AgAlO2 (I-42d), neutral O interstitial, 32-atom cell
functional: TM
calculated largest spacing between adjacent energy levels near the Fermi level: 0.725 eV
calculated energy separation between the highest filled and lowest empty states: 0.239 eV
experimental value: undoped AgAlO2 (β, cristobalite type): band gap 2.95 eV

kyanite (Al₂SiO₅)
functional: PBE0
calculated largest spacing between adjacent energy levels near the Fermi level: 8.479 eV
calculated energy separation between the highest filled and lowest empty states: 8.479 eV
experimental value: band gap 9.4 eV (kyanite, 300 K, normal-incidence specular reflectance)

N2 Na1 Ta1 (I4̄2d, No. 122), neutral v_N center, 32-atom simulation cell
functional: DFT-r2SCAN
calculated largest spacing between adjacent energy levels near the Fermi level: 1.633 eV
calculated energy separation between the highest filled and lowest empty states: 0.183 eV

Ge3 Si1 (I4̄2d, No. 122), neutral Siᵢ center, 64-atom simulation cell
functional: DFT-HSE06
calculated largest spacing between adjacent energy levels near the Fermi level: 0.796 eV

Mg1 Se2 (R3̄m, No. 166), neutral Mg_Se center, 24-atom simulation cell
functional: mBJ
remark: doubtful
calculated largest spacing between adjacent energy levels near the Fermi level: 0.216 eV

Br3 Cd3 Sb1 (Pm, No. 6)
functional: DFT-HSE06
calculated largest spacing between adjacent energy levels near the Fermi level: 1.261 eV
calculated energy separation between the highest filled and lowest empty states: 1.261 eV

RuAl2 (Fddd)
functional: DFT-HSE06
calculated largest spacing between adjacent energy levels near the Fermi level: 0.610 eV
calculated energy separation between the highest filled and lowest empty states: 0.610 eV
experimental value: band gap 0.3 eV (polycrystal, 95% dense, Arrhenius fit of resistivity above 500 K)

Al1 As1 In2 P2 (P3m1, No. 156)
functional: TPSS
calculated largest spacing between adjacent energy levels near the Fermi level: 0.734 eV
calculated energy separation between the highest filled and lowest empty states: 0.734 eV

Cu2WO5 (C2/m)
functional: DFT-HSE06
remark: doubtful
calculated largest spacing between adjacent energy levels near the Fermi level: 2.977 eV

Ba₃MnNb₂O₉ (barium manganese niobate) (P3̄m1, No. 164), neutral v_Nb center, 30-atom simulation cell
functional: sX-LDA
remark: doubtful
calculated largest spacing between adjacent energy levels near the Fermi level: 0.806 eV
calculated energy separation between the highest filled and lowest empty states: 0.223 eV
total magnetic moment per cell: 5 μ_B
maximum site-projected spin moment: 3.819 μ_B

O8 Ta2 Zn3 (C2/c, No. 15), In_Zn center (site 1 of 2), on 1 of 6 sublattice sites
functional: r²SCAN+D3(BJ)
calculated largest spacing between adjacent energy levels near the Fermi level: 3.361 eV
calculated energy separation between the highest filled and lowest empty states: 0.000 eV
experimental value: undoped O8 Ta2 Zn3 (C2/c): band gap 4.5 eV (powder, UV-Vis diffuse reflectance)

Li2CdSiO4 (Pmn21), Sb substituting for Si, 1 in 4
functional: WC
calculated largest spacing between adjacent energy levels near the Fermi level: 2.012 eV
calculated energy separation between the highest filled and lowest empty states: 0.000 eV

O6 Sb1 Sc1 Zn2 (R3, No. 146)
functional: mBJ
calculated largest spacing between adjacent energy levels near the Fermi level: 4.380 eV
calculated energy separation between the highest filled and lowest empty states: 4.380 eV

As1 Sr1 (P6̄m2, No. 187), Pb_As center, 6.25% Pb-doped
functional: DFT-r2SCAN
calculated largest spacing between adjacent energy levels near the Fermi level: 0.202 eV
calculated energy separation between the highest filled and lowest empty states: 0.000 eV

Au1 O6 Sc3 (P1̄, No. 2), neutral Au_Sc center (6-fold site), 30-atom simulation cell
functional: DFT-HSE06
calculated largest spacing between adjacent energy levels near the Fermi level: 2.745 eV
calculated energy separation between the highest filled and lowest empty states: 2.745 eV

Br6 K4 Mn1 (R3̄c, No. 167)
functional: PBE0
calculated largest spacing between adjacent energy levels near the Fermi level: 5.161 eV
calculated energy separation between the highest filled and lowest empty states: 5.161 eV
maximum site-projected spin moment: 4.576 μ_B

AgBC₄N₄ (silver tetracyanoborate) (P4̄3m, No. 215), As_C center, on 1 of 16 sublattice sites
functional: TASK
remark: doubtful
calculated largest spacing between adjacent energy levels near the Fermi level: 1.538 eV

Br1 Lu1 S1 (Pmmn, No. 59), neutral Hᵢ center, 24-atom simulation cell
functional: HSEsol
calculated largest spacing between adjacent energy levels near the Fermi level: 1.417 eV
calculated energy separation between the highest filled and lowest empty states: 1.350 eV
total magnetic moment per cell: 1 μ_B
maximum site-projected spin moment: 0.406 μ_B

Ba1 P2 S8 Ti1 (P3̄, No. 147), neutral Cuᵢ center, 36-atom simulation cell
functional: DFT-HSE06
calculated largest spacing between adjacent energy levels near the Fermi level: 0.801 eV
calculated energy separation between the highest filled and lowest empty states: 0.127 eV
total magnetic moment per cell: 1 μ_B
maximum site-projected spin moment: 0.314 μ_B

Al2 O5 Sn1 (Cmcm, No. 63), neutral v_Sn center, 48-atom simulation cell
functional: DFT-r2SCAN
remark: doubtful
calculated largest spacing between adjacent energy levels near the Fermi level: 2.456 eV

La1 O12 Sc4 Y3 (Pm, No. 6), Pb_Sc center (site 2 of 2), on 1 of 8 sublattice sites
functional: DFT-r2SCAN
calculated largest spacing between adjacent energy levels near the Fermi level: 1.908 eV
calculated energy separation between the highest filled and lowest empty states: 0.080 eV

2H-tungsten diselenide
functional: DFT-HSE06
calculated largest spacing between adjacent energy levels near the Fermi level: 1.515 eV
calculated energy separation between the highest filled and lowest empty states: 1.515 eV
experimental value: band gap 1.2 eV (layer-type)

Sr2TeBr2 (P-3m1)
functional: DD-r²SCANH
calculated largest spacing between adjacent energy levels near the Fermi level: 4.565 eV
calculated energy separation between the highest filled and lowest empty states: 4.565 eV

Cd5 Hg1 S3 Se3 (Cm, No. 8), Zn_Cd center (site 1 of 5), on 1 of 15 sublattice sites
functional: DFT-HSE06
calculated largest spacing between adjacent energy levels near the Fermi level: 1.475 eV
calculated energy separation between the highest filled and lowest empty states: 1.475 eV